Simulation summary

With Tersoff (force field), we obtain for open-framework Si (Si24) (Cmcm) an incompressibility of 83 GPa. Experiment gives it a bulk modulus of 91 GPa (powder, synchrotron X-ray diffraction in a diamond anvil cell).
With DFT-PBE, we obtain for rocksalt CSi (Fm-3m, cubic) an incompressibility of 245 GPa. Experimentally, CSi (phase not stated) has a bulk modulus of 214 GPa (ceramic, armour-grade tile, density 3.152 g/cm3, ultrasonic).
With DFT (r2SCAN), we obtain for AlInSb₂ (R3m, rhombohedral) an incompressibility of 49 GPa.
With SevenNet-0 (machine-learned potential), we obtain for InLiO (P4/mmm, tetragonal) an incompressibility of 61 GPa.
Calculations on TaWRu2 (Pmmm) with MACE-MPA-0 (machine-learned potential) yield an incompressibility of 242 GPa.
With SevenNet-0 (machine-learned potential), we obtain for TaSbO5 (Amm2) an incompressibility of 181 GPa.
With PET-OMat-S (machine-learned potential), we obtain for Pd5CoGe3 (Amm2) an incompressibility of 152 GPa.
With DFT (LDA), we obtain for zincblende CdS (F-43m, cubic) an incompressibility of 69 GPa. When CdS (hexagonal, P63mc) is measured, the bulk modulus is 59 GPa (polycrystal, 293 K).
Calculations on AsGa (I4mm, tetragonal) (at 1.5 GPa) with rVV10 yield an incompressibility of 64 GPa. In the lab, AsGa (F-43m) at ambient pressure shows a bulk modulus of 75.3 GPa (298 K, adiabatic).
With MACE-MPA-0 (machine-learned potential), we obtain for Sr2HfTaO6 (C2/m) an incompressibility of 157 GPa.
Calculations on L12 Pt3Fe (Pm-3m) with SevenNet-0 (machine-learned potential) (remark: not the ground state) yield an incompressibility of 262 GPa.
Calculations on AlRu (Pm-3m, cubic) (on the lattice of CoAl) with SevenNet-0 (machine-learned potential) yield an incompressibility of 430 GPa.
With rigid-ion Morse (force field), we obtain for GeMn₂O₆Zr (R3, rhombohedral) an incompressibility of 194 GPa.
Calculations on MgPbO2 (P4mm) with r2SCAN+rVV10 yield an incompressibility of 34 GPa.
With optB88-vdW, we obtain for GaN (P-6m2, hexagonal) an incompressibility of 87 GPa. In experiments on GaN (wurtzite, P63mc), the bulk modulus is 187 GPa (bulk material, high-pressure X-ray diffraction).
Calculations on Heusler ScCu2In (Fm-3m) with DFT-PBE yield an incompressibility of 96 GPa.
With PET-MAD-S 1.6 (machine-learned potential), we obtain for BaBeS₄ (P2₁/c, monoclinic) an incompressibility of 48 GPa.
With DFT-PBEsol, we obtain for HgP₂ (P4₃2₁2, tetragonal) an incompressibility of 66 GPa.
With MACE-MPA-0 (machine-learned potential), we obtain for LaLuAl2O6 (P-3m1) an incompressibility of 151 GPa.
Calculations on B₂CoNi (P2₁/m, monoclinic) with PET-OMat-S (machine-learned potential) yield an incompressibility of 277 GPa.
Calculations on S (Pm-3m, cubic) with vdW-DF-cx yield an incompressibility of 93 GPa. Experiment gives S (orthorhombic, Fddd) a bulk modulus of 7.7 GPa.
With DFT (LDA), we obtain for B₂NP (P-6m2, hexagonal) an incompressibility of 97 GPa.
Calculations on SSeSn₂ (R-3m, rhombohedral) with DFT-PBE yield an incompressibility of 51 GPa.
With PET-OMAD-S (machine-learned potential), we obtain for ScAlN2 (R-3m) (on the lattice of InAlN2) an incompressibility of 166 GPa.